Formula & Symmetry & Case & experiment & Functional & Remark & Energy of formation [eV per atom] \\
\hline
ordered Fe2In0.5Ga0.5 & P-3m1, #164 & 2 + 2 superlattice & - & r²SCAN & - & 0.0 \\
BaLiAgGa & P2/m & 1 + 1 superlattice & - & GGA-PBEsol & - & -0.2 \\
Ti2Al3Pt3 & R-3m, #166 & 2 + 2 superlattice & - & OFR2 & doubtful: it includes the strain energy of another functional's geometry & -0.7 \\
Nb3TaTiMo2 & R-3m, #166 & 2 + 2 superlattice & - & HSE & - & -0.1 \\
ZnSiAsP & I212121, #24 & 1 + 1 superlattice & - & HSE & - & -0.3 \\
Cd4CoCu3 & P4/mmm & - & - & DFT-LDA & - & 0.1 \\
Cs2CAs2 & C2/m, #12 & - & - & GGA-PBEsol & - & 0.0 \\
Nb6TlIn & Pm-3 & 1 + 1 superlattice & - & r²SCAN & - & 0.0 \\
hexagonal lanthanum oxide & - & - & formation enthalpy = -1792 kJ/mol, or -3.714 eV/atom (powder, 298.15 K, assessed combustion and solution calorimetry) & GGA-PBEsol & - & -3.5 \\
CdI2-type germanium disulfide & - & - & GeS2 (phase not stated): formation enthalpy = -125.4 kJ/mol (298 K) & r²SCAN+D3(BJ) & - & -0.4 \\
Pt2Pd2SiGe & P4mm & 1 + 1 superlattice & - & DFT-LDA & doubtful: it includes the strain energy of another functional's geometry & -0.5 \\
Mg4CoCu3 & P4/mmm & - & - & GGA-PBEsol & - & 0.0 \\
ZrScAl & P3m1, #156 & 4 + 4 superlattice & - & MACE-MPA-0 (machine-learned potential) & - & -0.3 \\
WPtCu & P4/nmm, #129 & - & - & DFT-LDA & doubtful: it includes the strain energy of another functional's geometry & -0.1 \\
TlRbLi2TeSe & P4mm, #99 & 1 + 1 superlattice & - & r²SCAN-L & doubtful: it includes the strain energy of another functional's geometry & -1.0 \\
NbS2H & - & sheet & - & DFT-LDA & doubtful: it includes the strain energy of another functional's geometry & -1.1 \\
marcasite-type osmium dinitride & - & - & - & LAK & doubtful: it includes the strain energy of another functional's geometry & 0.5 \\
LaYIr2Zn & Pmmm, #47 & 1 + 1 superlattice & - & SevenNet-0 (machine-learned potential) & - & -0.7 \\
Re2AlGaSi2 & P21/m & 2 + 2 superlattice & - & PET-OMAD-S (machine-learned potential) & - & -0.4 \\
ordered Cu2GeTe0.5S0.5Se2 & Cm, #8 & 1 + 1 superlattice & - & r²SCAN & - & -0.3 \\
GeGaBiSe & P3m1, #156 & - & - & DFT-LDA & doubtful: it includes the strain energy of another functional's geometry & -0.1 \\
NaAgCdSeS & P3m1, #156 & 1 + 1 superlattice & - & AM05 & - & -0.6 \\
Ti2Co4IrPt & P4/mmm & 1 + 1 superlattice & - & DFT-LDA & - & -0.6 \\
Au2Al & Pnma, #62 & - & Au2Al (γ): formation enthalpy = -0.3617 eV/atom & GGA-PBEsol & - & -0.4 \\
YGa2Sb & P4/mmm, #123 & - & - & r²SCAN & - & -0.5 \\
Sc3SiS2 & Immm & - & - & DFT-LDA & doubtful: it includes the strain energy of another functional's geometry & -1.7 \\
Fe2CoPt & P-6m2 & - & - & r²SCAN & - & -0.1 \\
ordered In2Te0.25Se0.25S0.5 & Pmm2, #25 & 1 + 1 superlattice & - & PET-MAD-S 1.6 (machine-learned potential) & - & -0.4 \\
RhIn2 & P4/mmm, #123 & - & - & r²SCAN & - & -0.4 \\
Ni2CuAuSn8 & P4/mmm, #123 & 2 + 2 superlattice & - & r²SCAN & - & 0.0 \\
TaFe2Pt & P4/mmm, #123 & - & - & vdW-DF & doubtful: it includes the strain energy of another functional's geometry & -0.2 \\
ordered Ir2Si0.5Ge0.5 & Pmc21, #26 & 1 + 1 superlattice & - & MS1 & doubtful: it includes the strain energy of another functional's geometry & -0.2 \\